Calculated properties

| formula | symmetry | lab value | method | volume per atom [Å³/atom] |
|---|---|---|---|---|
| TiPd9In2 | P4/mmm | - | r2SCAN | 15.6 |
| Ba2NiPd | R3m | - | r2SCAN+rVV10 | 34.6 |
| Y2S3 | C2/c | Y2S3 (P21/m): volume = 23.57 Å³/atom (293 K, diffraction) | r2SCAN+rVV10 | 25.5 |
| Ca3CoN3 | P63/m | - | r2SCAN | 15.8 |